InLiPt2 (space group P4/mmm) by PBEsol -> V/N 15.2 Å³/atom
CaH2Pd2 (space group P6/mmm) by r2SCAN -> V/N 13.2 Å³/atom
behierite (BO4Ta) by r2SCAN+rVV10 -> V/N 8.8 Å³/atom; vs expt.: volume = 8.82 Å³/atom (diffraction)
I6PoTl2 (space group Fm-3m) by r2SCAN+rVV10 -> V/N 42.1 Å³/atom
OSn3Ti5 (space group P6_3/mcm) by r2SCAN -> V/N 16.6 Å³/atom
BaC4Sr (space group C2) by r2SCAN -> V/N 21.2 Å³/atom
AuS2 (space group C2/c) by r2SCAN+rVV10 -> V/N 23.3 Å³/atom
gamma-GaSe by r2SCAN+D4 -> V/N 24.6 Å³/atom; vs expt.: GaSe (P63/mmc): volume = 24.24 Å³/atom (diffraction)